DFT results

When Ge2SiS6 (Fdd2) is calculated with r²SCAN+rVV10, the theoretical band gap Eg is 2.9 eV.
We ran r²SCAN+rVV10 on AgGaO2 (I-42d) and found that its mean atomic volume is 13 Å³/atom. In experiments on AgGaO2 (Pna21), the volume is 13.59 Å³/atom (293 K, diffraction).
We ran hybrid DFT (HSE06) on orthorhombic PON (No. 24) and found that its theoretical band gap Eg is 6.7 eV.
When orthorhombic niobium nitride (Nb5N4) (No. 31) is calculated with DFT (r2SCAN), the net magnetic moment μ is 0.0 μ_B/atom.
We ran DFT (r2SCAN) on a (112) slab of orthorhombic sodium calcium bismuth oxide (NaCaBiO4) (No. 74) (remark: may be polar) and found that its surface energy σ is 1.0 J/m^2.
When tetragonal nickel niobium oxide (Ni2NbO5) (No. 107) is calculated with r²SCAN+U, the mass density is 4.27 g/cm³, the energy above the lowest-energy combination of other phases is 249 meV atom⁻¹ and the density of states at the Fermi level is 0.21 per eV per atom.
We ran DFT (r2SCAN) on tetragonal barium manganese fluoride (BaMn4F12) (No. 123) and found that its net magnetic moment μ is 1.1 μ_B/atom.
When Y4MnN5 (C2/m) is calculated with DFT (r2SCAN), the largest atomic magnetic moment is 2.65 μB, the magnetization is 0.00 T and the lowest energy among non-FM spin configurations, referenced to FM is -165 meV per magnetic atom.